According to DFT-HSE06, NaCl<sub>3</sub> (space group R-3m) (-1% uniaxial strain parallel to [1-100]) has a calculated band gap of 3.65 eV.

According to DFT-PBEsol, Co<sub>2</sub>Ni<sub>2</sub>Cu<sub>3</sub> (space group Imm2) (under 4 GPa pressure) has a calculated band gap of 0.00 eV.

At the evGW@r2SCAN level, HgI (space group I4/mmm) (under 2 GPa pressure) shows a calculated band gap of 2.37 eV. Experiment gives HgI (I4/mmm) a band gap of 2.37 eV (at 300 K, by optical absorption, on a single crystal).

At the DFT-PBEsol level, Ta2TiSi2C5 (space group P3m1) (at 20 GPa) shows a calculated band gap of 0.00 eV.

According to DFT-r2SCAN, Mg<sub>2</sub>RhAl<sub>3</sub> (space group R-3m) (under 15 GPa pressure) has a calculated band gap of 0.00 eV.

According to DFT-HSE06, Bi<sub>2</sub>InO<sub>4</sub>F (space group C2/m) (+1.6% isotropic strain within the (001) plane) has a calculated band gap of 3.35 eV.

According to DFT-PBEsol, Fe<sub>7</sub>Sn (space group I4/mmm) (using the Fe<sub>7</sub>Ge cell parameters) (remark: doubtful) has a calculated band gap of 0.00 eV.

According to HISS, hcp Ar has a calculated band gap of 11.08 eV. When Ar (fcc, Fm-3m) is measured, the band gap is 14.2 eV.

According to DFT-HSE06, Re<sub>3</sub>Pt<sub>12</sub>Co (space group P4/mmm) has a calculated band gap of 0.00 eV.

At the GW (G0W0@HSE06) level, orthorhombic-I ZrO2 (space group Pbca) shows a calculated band gap of 5.75 eV. When ZrO2 (phase not stated) is measured, the band gap is 5.8 eV.

At the DFT-HSE06 level, tetragonal SrSnO<sub>3</sub> (space group I4/mcm) shows a calculated band gap of 3.50 eV. When SrSnO3 (Pnma) is measured, the band gap is 4.0 eV (approximate value).

At the DFT-r2SCAN level, LiHg2AlSe4 (space group I-4) shows a calculated band gap of 1.36 eV.

According to PBE0, KCaClBr<sub>2</sub> (space group Cmcm) has a calculated band gap of 6.73 eV.

At the r2SCAN+D3(BJ) level, Hf<sub>4</sub>SnS<sub>7</sub>Se<sub>3</sub> (space group P3m1) (+2.4% [11-20] uniaxial strain, lateral dimensions fixed) shows a calculated band gap of 0.79 eV.

At the DFT-PBEsol level, PuGe (space group Pnma) (+0.5% isotropic strain within the (100) plane) shows a calculated band gap of 0.00 eV.

According to DFT-HSE06, Cs<sub>2</sub>PbTe<sub>2</sub> (space group Ibam) (+1.2% isotropic strain within the (001) plane) has a calculated band gap of 2.08 eV.

According to HISS, V2CO (space group P63/mmc) has a calculated band gap of 0.00 eV.

At the DFT (LDA) level, ordered Zr<sub>0.5</sub>Hf<sub>0.5</sub>SeTe (space group P2/m) (-1.5% uniaxial strain parallel to [100]) shows a calculated band gap of 0.00 eV.

At the DFT-HSE06 level, ordered Cd<sub>0.625</sub>Hg<sub>0.375</sub>S (space group P3m1) (+0.8% isotropic strain within the (11-20) plane) shows a calculated band gap of 1.19 eV.

According to evGW@r2SCAN, LaY<sub>2</sub>O<sub>4</sub>I (space group P4/mmm) has a calculated band gap of 3.50 eV.

At the DFT-r2SCAN level, SrPbNb<sub>4</sub>O<sub>12</sub> (space group P2/m) shows a calculated band gap of 2.91 eV.

At the DFT-HSE06 level, ordered Ba<sub>0.5</sub>Ca<sub>0.5</sub>HgAs (space group P-3m1) shows a calculated band gap of 0.00 eV.

At the DFT-HSE06 level, Ba<sub>4</sub>PbO<sub>5</sub> (space group I4) (using the Sr<sub>4</sub>PbO<sub>5</sub> cell parameters) shows a calculated band gap of 2.77 eV.

At the DFT-PBEsol level, YMnFeSi<sub>2</sub> (space group F222) shows a calculated band gap of 0.00 eV.

According to DFT-HSE06, Mn2B3 (space group Cmcm) (spins alternating (001) planes) has a calculated band gap of 0.00 eV.

At the DD-r2SCANH level, NaAg<sub>2</sub>AlF<sub>6</sub> (space group Fm-3m) (under 1.5 GPa pressure) shows a calculated band gap of 6.71 eV.

At the DFT-HSE06 level, Ag2AlGaSTe3 (space group P1) shows a calculated band gap of 1.75 eV.

According to MS1, RePt<sub>3</sub> (space group P6<sub>3</sub>/mmc) has a calculated band gap of 0.00 eV.

At the TM level, Hf<sub>6</sub>CdBi<sub>2</sub> (space group P-62m) shows a calculated band gap of 0.00 eV.

At the MN15 level, NiCl<sub>2</sub> (space group P2<sub>1</sub>/c) (using the PdCl<sub>2</sub> cell parameters) shows a calculated band gap of 4.60 eV. Experimentally, unstrained NiCl2 (phase not stated) has a band gap of 4.7 eV (charge-transfer gap).

According to DFT-r2SCAN, Ba2MnSe4 (space group Fmmm) (-3% uniaxial strain along [100], other dimensions held) (remark: not the ground state) has a calculated band gap of 0.00 eV.

At the r2SCANh level, SnCl3Br (space group Pmn21) shows a calculated band gap of 4.08 eV.